zinc aluminate spinel (space group Fd-3m) was studied in DFT-HSE06, where its calculated minimum vertical band gap equals 5.992 eV.
CuAl3As2Se2 (space group P-4m2) was studied in DFT-HSE06, where its calculated minimum vertical band gap equals 2.071 eV.
Within DFT-HSE06, Sr2TaNbO7 (space group Cm) (-3% biaxial strain in the (001) plane) is found to have a calculated minimum vertical band gap of 5.939 eV.
In the lab, unstrained LaLuO3 (perovskite, Pnma) shows an optical gap of 5.6 eV. Within DFT-r2SCAN, perovskite lanthanum lutetium oxide (+2% uniaxial strain along [100]) is found to have a calculated minimum vertical band gap of 4.621 eV.
Within GW (G0W0@PBE), MgCd2S2Te (space group P3m1) (at 6 GPa) is found to have a calculated minimum vertical band gap of 0.800 eV.
Within DFT-HSE06, Mg2HgZn5Se8 (space group P3m1) (+3% uniaxial strain along [11-20]) is found to have a calculated minimum vertical band gap of 1.437 eV, a strain energy per atom of 4.225 meV per atom and a stress along the uniaxial loading direction (positive for tension) of 1.807 GPa.
Pb3MoO6 (space group R-3) (on the lattice of Ca3MoO6) was studied in DFT-HSE06, where its calculated minimum vertical band gap equals 1.904 eV.
Ca2Zn3Se5 (space group R3m) was studied in rSCAN, where its calculated minimum vertical band gap equals 1.838 eV.
Within DFT-r2SCAN, KClF2 (space group R-3m) is found to have a calculated minimum vertical band gap of 3.875 eV.
Cd2Hg3STe4 (space group Cm) was studied in PBEsol0+SOC, where its calculated minimum vertical band gap equals 0.720 eV.
CuScGeS4 (space group I-4) was studied in DD-RSH-CAM, where its calculated minimum vertical band gap equals 3.563 eV.
Within r2SCAN+SOC, ordered Cs0.5K0.5Br (space group R-3m) (at 3 GPa) is found to have a calculated minimum vertical band gap of 5.122 eV.
When InP0.4As0.6 (alloy, F-43m) is measured, the band gap is 0.79 eV (film, 77 K, photoluminescence). ordered InP0.4As0.6 (space group Imm2) was studied in r2SCAN0, where its calculated minimum vertical band gap equals 1.460 eV.
Within rSCAN, ordered Si0.5Ge0.5 (space group P-4m2) (+3% uniaxial strain along [100], other dimensions held) is found to have a calculated minimum vertical band gap of 0.484 eV.
Sc2BiAsO6 (space group R3m) was studied in DFT-HSE06, where its calculated minimum vertical band gap equals 4.956 eV.
Ba2H2O2ClBr (space group P3m1) (on the lattice of Sr2H2O2ClBr) was studied in DSH, where its calculated minimum vertical band gap equals 8.001 eV.
Na2PtSe2 (space group Cmc21) (-1.2% uniaxial strain along [010]) was studied in r2SCAN+rVV10, where its calculated minimum vertical band gap equals 1.603 eV.
Within DFT-PBEsol, Rb5NaC2O6F2 (space group Pm) is found to have a calculated minimum vertical band gap of 3.260 eV.
Within HISS, HgZn2S2Te (space group P3m1) is found to have a calculated minimum vertical band gap of 1.078 eV.
K3RbBeP2 (space group R3m) was studied in DFT-r2SCAN, where its calculated minimum vertical band gap equals 1.591 eV.
CsKLiSb (space group R3m) was studied in DFT-HSE06, where its calculated minimum vertical band gap equals 0.662 eV.
SnSiSSe3 (space group P3m1) (on the lattice of SnGeSSe3) was studied in HSE06+D3(BJ), where its calculated minimum vertical band gap equals 1.771 eV.
CdClI (space group P3m1) was studied in r2SCANh, where its calculated minimum vertical band gap equals 3.123 eV.
HIrS2 (space group R3m) was studied in DFT-HSE06, where its calculated minimum vertical band gap equals 2.685 eV.
In the lab, La2O3 (C-form, Ia-3) shows an optical gap of 5.6 eV (film, onset of strong absorption, UV absorption edge). A-type lanthanum(III) oxide (-3% uniaxial strain along [11-20]) was studied in DD-RSH-CAM, where its calculated minimum vertical band gap equals 6.643 eV.
When unstrained InS (orthorhombic, Pnnm) is measured, the smallest direct gap is 2.58 eV (single crystal, 10 K, optical absorption). Within TASK, InS (space group Pnnm) (-1.6% biaxial strain in the (001) plane) (remark: doubtful: the result may owe much to the strain of another method's geometry) is found to have a calculated minimum vertical band gap of 2.729 eV.
Measurements on MgSiO3 (enstatite, Pbca) find a band gap of 8.8 eV (300 K, normal-incidence specular reflectance). Within evGW0@r2SCAN, MgSiO3 (magnesium metasilicate) (space group Ibam) is found to have a calculated minimum vertical band gap of 8.052 eV.
Mg3InGaO6 (space group R3m) was studied in DFT-r2SCAN, where its calculated minimum vertical band gap equals 2.932 eV.
AgTaCl6 (space group R-3) (+0.75% biaxial strain in the (0001) plane) was studied in DFT-HSE06, where its calculated minimum vertical band gap equals 3.367 eV.
Y2Sc2AlN5 (space group R3m) (-2% uniaxial strain along [1-100]) was studied in DFT-HSE06, where its calculated minimum vertical band gap equals 1.937 eV, its strain energy per atom equals 4.627 meV per atom and its stress along the uniaxial loading direction (positive for tension) equals -6.334 GPa.
In the lab, unstrained PbTe (rocksalt, Fm-3m) shows a smallest direct gap of 0.32 eV (300 K, direct). Within DFT-HSE06, PbTe (space group P63/mmc) (-0.8% uniaxial strain along [11-20]) is found to have a calculated minimum vertical band gap of 0.501 eV, a strain energy per atom of 0.280 meV per atom and a stress along the uniaxial loading direction (positive for tension) of -0.313 GPa.
Within TPSS, GaAl2Sb3 (space group P31m) is found to have a calculated minimum vertical band gap of 0.613 eV.